ordered GaTe0.5Se0.5 (Cm, no. 8); PBE+D3(BJ); atomic volume: 27 Å^3/atom
D03 Mg3Pr; MACE-MPA-0 (machine-learned potential) (remark: not the ground state); atomic volume: 25 Å^3/atom; vs measured: volume = 25.48 Å³/atom (diffraction)